Simulation summary

| Compound | Space group | Case | experiment | Theory | Remark | Highest optical phonon frequency at Γ [1/cm] |
|---|---|---|---|---|---|---|
| ordered Mg0.2Hg0.6Zn0.2Te | No. 160 | - | - | PET-OMat-S (machine-learned potential) | without LO-TO splitting | 252 |
| S4VW2 | No. 12 | - | - | PET-OMat-S (machine-learned potential) | without LO-TO splitting | 397 |
| zinc-blende TeZn | - | shear strain of +1.5% between the [001] and [110] directions | unstrained TeZn (F-43m): highest zone-centre phonon 176.8 cm⁻¹ (inelastic neutron scattering at room temperature) | PBEsol+U | without LO-TO splitting | 183 |
| H2Rb2S | No. 15 | - | - | PET-MAD-S 1.6 (machine-learned potential) | without LO-TO splitting | 4386 |
| ordered In0.25Al0.75P0.75As0.25 | No. 156 | - | - | PBEsol | without LO-TO splitting | 447 |
| Ta2VMo2 | R-3m | - | - | HISS | without LO-TO splitting | 239 |
| Cs2TiI6 | Fm-3m | - | - | PBEsol | without LO-TO splitting | 194 |
| hexagonal Si2Y | - | uniaxial [1-100] strain of +1.2% | - | PBEsol | without LO-TO splitting | 429 |
| La3Ga2 | I4/mmm | +3% biaxial strain in the (001) plane | - | r²SCAN | without LO-TO splitting | 115 |
| LaNiSi | No. 109 | - | - | MACE-MPA-0 (machine-learned potential) | without LO-TO splitting | 269 |
| AlAu2Y | No. 225 | with the lattice vectors of YAu2In | - | HSE06 | without LO-TO splitting | 166 |
| BiNbO6Pb2 | No. 123 | - | - | MACE-MPA-0 (machine-learned potential) | without LO-TO splitting | 690 |
| Ag2BaMgSi | No. 119 | - | - | HISS | without LO-TO splitting | 219 |
| PtSrZn | No. 194 | - | - | HSE12 | without LO-TO splitting | 190 |
| Br3CsPb | No. 63 | +2.4% (010) biaxial strain | - | r²SCAN | without LO-TO splitting | 136 |
| Li3NbS4 | P-43m | - | - | r²SCAN | without LO-TO splitting | 485 |
| NbSnS2Se2 | P-6m2 | at 2 GPa | - | HSE06+D3(BJ) | without LO-TO splitting | 387 |
| 3R-NbS2 | No. 160 | shear strain of +3% between the [11-20] and [0001] directions | unstrained NbS2 (3-layer polytype, R3m): highest zone-centre phonon 450 cm⁻¹ (Raman spectroscopy) | rVV10 | without LO-TO splitting | 370 |
| PtS2SnTe2 | No. 10 | -3.6% strain along the [100] axis, no transverse cell relaxation | - | r²SCAN+D3(BJ) | without LO-TO splitting | 314 |
| NbVAu2 | P4/mmm | +1.5% biaxial strain in the (110) plane | - | r²SCAN | without LO-TO splitting | 195 |
| ordered MgS0.2Se0.8 | No. 71 | - | - | PET-OMat-S (machine-learned potential) | without LO-TO splitting | 305 |
| BaNa4Sb2 | No. 166 | - | - | PBEsol | without LO-TO splitting | 199 |
| BeFH | No. 24 | (100) biaxial strain, ε_∥ = -3%, ε_⊥ = 0 | - | r²SCAN | without LO-TO splitting | 2054 |
| ordered In0.75Ga0.25As | No. 115 | +1.5% (110) biaxial strain | - | PET-OMAD-S (machine-learned potential) | without LO-TO splitting | 234 |
| S5SeZr3 | No. 146 | +1% (0001) biaxial strain | - | PET-OMAD-S+D3(BJ) (machine-learned potential) | without LO-TO splitting | 329 |
| Cd5Se8Sn3 | No. 166 | +1.5% (0001) biaxial strain | - | PBEsol | without LO-TO splitting | 150 |
| Ag2Se3Si | No. 14 | uniaxial [010] strain of -3.6% | - | HSE06 | without LO-TO splitting | 473 |
| CaLa2O6Zr | No. 146 | - | - | PBEsol | without LO-TO splitting | 640 |
| CuHgLiS4Sn | No. 82 | - | - | PBEsol | without LO-TO splitting | 383 |
| hexagonal diamond (C) | - | - | C (diamond, Fd-3m): highest zone-centre phonon 1332 cm⁻¹ (single crystal, Raman) | r²SCAN | without LO-TO splitting | 1328 |
| BiCa2NaO | No. 123 | - | - | SOGGA | without LO-TO splitting | 335 |
| ordered LiGa0.5Al0.5O2 | No. 82 | - | - | PBEsol | without LO-TO splitting | 714 |